| compound | space group | case | theory | remark | result | experiment |
|---|---|---|---|---|---|---|
| Zn$_{3}$Cd$_{3}$S$_{5}$Se | Pmm2, No. 25 | - | RPBE | - | formation enthalpy -0.5 eV per atom | - |
| ScGaN2 | P3m1 | - | DFT (PBEsol) | without LO-TO splitting | highest optical phonon frequency at Γ 617 cm^-1 | - |
| fluorite-type CuAl$_{2}$ | Fm-3m, No. 225 | - | PET-OMat-S (machine-learned potential) | - | atomic volume 16 A^3/atom | CuAl2 (I4/mcm): volume = 14.96 Å³/atom (diffraction) |
| In$_{2}$PCl | P-6m2, No. 187 | - | HSE03 | - | computed bandgap energy 1.0 eV | - |
| Co$_{6}$TaTi | P4/mmm, No. 123 | - | SCAN | - | formation enthalpy -0.1 eV per atom | - |
| ordered Hf$_{0.75}$Zr$_{0.25}$O$_{2}$ | C2/m, No. 12 | - | DFT (PBE) | - | computed smallest direct gap 3.922 eV | - |
| Zr$_{2}$PbBaO$_{6}$ | Cm, No. 8 | - | GW (G0W0 from PBE) | doubtful: the step to a band edge, which was taken from another method's bands, may not hold here | computed bandgap energy 4.7 eV | - |
| MoNbN$_{2}$ | P-3m1, No. 164 | ε$_{biax}$ = +2% in the (11-20) plane | PET-OMAD-S (machine-learned potential) | - | atomic volume 10 A^3/atom | - |
| AlSc$_{2}$InN$_{4}$ | P3m1, No. 156 | - | DFT (PBEsol) | - | computed smallest direct gap 1.862 eV | - |
| Sn$_{2}$MgO$_{4}$ | Imma, No. 74 | - | r2SCAN meta-GGA | - | computed bandgap energy 1.0 eV | - |
| CuPt-ordered InGaAs2 | R3m | +1% biaxial strain in the (0001) plane | PET-OMAD-S (machine-learned potential) | - | atomic volume 26 A^3/atom | - |
| TaLaMg$_{2}$N$_{4}$ | I-4m2, No. 119 | - | DFT (PBEsol) | - | m$_{h}$* (harmonic average over directions) 0.568 m_e | - |
| MnFeNi2 | Pmmm | on the lattice of MnFePt2 | DFT (PBEsol) | - | mean NN distance 2.635 Å; average distance from the Ni site to its 12 nearest neighbors 2.680 Å | - |
| ordered W$_{0.5}$Mo$_{0.5}$S$_{2}$ | P-6m2, No. 187 | ε$_{biax}$ = -2.4% in the (0001) plane | HSE06@PBE | - | computed smallest direct gap 2.578 eV | unstrained W0.5Mo0.5S2 (alloy, P63/mmc): smallest direct gap = 1.85 eV (photoluminescence) |
| TaGe | F-43m, No. 216 | - | revPBE | - | atomic volume 26 A^3/atom | - |
| Ba$_{2}$Ag$_{2}$PBi | P-6m2, No. 187 | ε$_{biax}$ = +1.5% in the (11-20) plane | PET-MAD-S 1.6 (machine-learned potential) | - | E(ε) − E(0) 2.615 meV per atom; mean in-plane stress σ$_{∥}$ (positive = tensile) 0.940 GPa | - |